Calculated properties

In experiments on MnSi (P213), the bulk modulus is 167 GPa (X-ray diffraction in a diamond anvil cell). At the DFT-r2SCAN level, B20 MnSi shows a bulk modulus of 189 GPa.
At the r²SCAN+rVV10 level, vacancy-ordered double perovskite K$_{2}$TiCl$_{6}$ [Fm$\bar{3}$m, cubic] shows a bulk modulus of 21 GPa.